Computed values

crystal, space group, system, method, result, measured
ordered Sc0.5Ga0.5N, #156, +1.5% biaxial strain in the (11-20) plane, PBEsol, volume 13.0 Å³ per atom, -
intermetallic Fe2Co2PdNi, #123, -, EAM (force field), lowest optical phonon at the zone centre (negative if imaginary) 120.9 cm⁻¹, -
SrCaPI, Pmm2, -, PBEsol, formation energy -1.16 eV per atom, -
In4Se3 (indium selenide), #58, "+3.6% biaxial strain in the (001) plane, other dimensions held", PBEsol, mean distance to the nearest neighbour 2.739 Å; shortest distance from Se to its first shell of neighbours 2.661 Å; longest distance from Se to its first shell of neighbours 3.170 Å, -
NaMoS3 (sodium molybdenum sulfide), #221, at 1.5 GPa, MACE-MPA-0 (machine-learned potential), volume 20.7 Å³ per atom, -
LiMg2Mn3O8, R3m, at 15 GPa, r2SCAN, calculated band gap 0.00 eV, -
intermetallic FePd3Ni3Al, #115, -, PBEsol, magnetic moment 0.64 μB per atom, -
TiHfBiNaO6, #216, -, MACE-MPA-0 (machine-learned potential), lowest optical phonon at the zone centre (negative if imaginary) -241.2 cm⁻¹, -
ordered W0.5Mo0.5N, #25, -2% biaxial strain in the (100) plane, PBE, "density of states within about 0.2 eV of the Fermi level 0.522 states/eV per atom; energy relative to the unstrained cell 19.46 meV/atom; mean in-plane stress, positive in tension -15.62 GPa", -
NaAlSi (sodium aluminum silicide), #129, -0.5% biaxial strain in the (110) plane, LDA, volume 19.8 Å³ per atom, unstrained NaAlSi (P4/nmm): volume = 21.03 Å³/atom (diffraction)
Cd2HgSeTe2, #44, on the lattice of HgZn2SeTe2, PBEsol, mean distance to the nearest neighbour 2.611 Å; mean distance from the Cd site to its 4 nearest neighbours 2.640 Å, -
TaAlN (tantalum aluminum nitride), #129, -, PET-OMAD-S (machine-learned potential), formation energy -0.72 eV per atom, -